Formula & Symmetry & Case & Method & Remark & Result & experiment \\
\hline
nantokite (copper(I) chloride) & - & - & DFT (LDA) & - & computed band-gap energy 0.49 eV & band gap = 3.4 eV \\
cobalt digermanide & P-3m1, no. 164 & (10-10) facet, 5.3 Å film & DFT-PBE & - & D(E) averaged from about 0.2 eV below to about 0.2 eV above EF 0.742 states/eV per atom; spin polarisation of the electronic states near the Fermi level -29.66 % & - \\
WMoSe4 & P-6m2, no. 187 & neutral W-on-Mo antisite (W_Mo), 24-atom cell, from the pure elements & MACE-MPA-0+D3(BJ) (machine-learned potential) & - & E_form 0.25 eV & - \\
ZrLi & P4/nmm & (100) surface, 7.5 Å film & PET-OMAD-S (machine-learned potential) & - & γ_surf 1.19 J/m² & - \\
Ta3NbO10 & Pm, no. 6 & - & DFT-PBE & - & Ta–neighbour distance averaged over the 5 closest atoms 1.937 Å; Nb–neighbour distance averaged over the 5 closest atoms 1.937 Å & - \\
silicon & - & - & HSE06@PBE & - & computed band-gap energy 1.13 eV & band gap = 1.11 eV (diamond, 298 K) \\
GeSi2N4 & Pm, no. 6 & neutral vacancy on the N sublattice (V_N) (site 5 of 8), 28-atom cell & RPBE & doubtful & total magnetization of the cell 0.216 μB; largest atomic spin magnetic moment 0.055 μB & - \\
AlGa3Sb4 & P-43m & Ge substituting for Ga, 1 in 12 & DFT-PBE & doubtful & ΔE_sub 0.94 eV & - \\
magnesium metavanadate & Amm2, no. 38 & - & DFT-PBEsol & - & static dielectric constant ε0 13.3 & - \\
Ta4C3 & R3m, no. 160 & neutral vacancy on the Ta sublattice (V_Ta) (site 2 of 4), 28-atom cell, C-rich & MACE-MPA-0 (machine-learned potential) & - & E_form 3.03 eV & - \\
Mg2GeSiO6 & R3, no. 146 & neutral Mg-on-Ge antisite (Mg_Ge), 40-atom cell, from the pure elements & DFT-r2SCAN & doubtful: it includes the strain energy of another functional's geometry & E_form 2.53 eV & - \\
GeSiO4 & Cmmm, no. 65 & (010) facet, 12.3 Å film & DFT-PBE & - & E_vac − E_CBM 5.38 eV & - \\
Sn3GeO8 & Immm, no. 71 & neutral vacancy on the O sublattice (V_O) (site 1 of 3), 24-atom cell & PW91 & - & computed largest spacing between adjacent energy levels near the Fermi level 0.717 eV; computed HOMO-LUMO energy gap ΔEHL 0.717 eV & - \\
Ti2TaNbO8 & Immm, no. 71 & - & LAK & doubtful: it includes the strain energy of another functional's geometry & excess enthalpy over a mechanical mixture of Cmmm TiNbO4 and Cmmm TiTaO4 -13.36 meV/atom & - \\
MgZnGe2O6 & R3 & - & DFT-PBE & - & volume 10.2 Å3/atom & - \\
CdZn5STe5 & P3m1, no. 156 & Al atom occupying a Cd lattice site (Al_Cd), 1 in 4 & DFT-PBEsol & - & ΔE_sub 0.61 eV & - \\
LiIn3 & Pm-3m, no. 221 & - & DFT-r2SCAN & - & length of lattice vector a 4.505 Å; crystallographic density Dx 6.382 g/cm3; mean distance to the closest neighbouring atom 3.185 Å; In–neighbour distance averaged over the 12 closest atoms 3.185 Å & - \\
tin & Fm-3m, no. 225 & (111) facet, 8.4 Å film & DFT-PBE & - & D(E) averaged from about 0.2 eV below to about 0.2 eV above EF 0.597 states/eV per atom & - \\
tin carbide & P6_3mc, no. 186 & neutral vacancy on the Sn sublattice (V_Sn) (site 1 of 2), under +0.8% of biaxial strain in the (0001) plane, 32-atom cell, Sn-rich & DFT-PBEsol & - & E_form 6.17 eV & - \\
Ti6BGa2 & P-62m, no. 189 & - & PET-OMAD-S (machine-learned potential) & - & elastic stiffness c44 89.93 GPa; max. Γ phonon freq. (computed cell) 596.8 1/cm; Poisson's ratio from the Hill-averaged bulk and shear moduli 0.262; vL (polycrystal) 6.343 km/s; transverse wave speed cT in a polycrystalline solid 3.602 km/s; Debye temperature derived from elastic moduli 484.7 K & - \\
SnSSe & - & isolated sheet & DFT-HSE06 & doubtful & E_vac − E_CBM 4.83 eV & - \\
tetragonal strontium tungstate & - & (001) facet, 8.9 Å film & HSE06@PBE & - & computed min. direct gap 6.330 eV & - \\
Hf6FeSb2 & P-62m & - & DFT-PBEsol & - & ΔHf -0.49 eV per atom & - \\
tungsten mononitride & P6_3mc, no. 186 & - & DFT-PBE & - & length of lattice vector a 2.915 Å; c-axis length 6.448 Å; crystallographic density Dx 13.85 g/cm3; mean distance to the closest neighbouring atom 2.002 Å; closest atom–atom distance 2.002 Å & WN (hexagonal, P-6m2): density = 15940 kg/m³ \\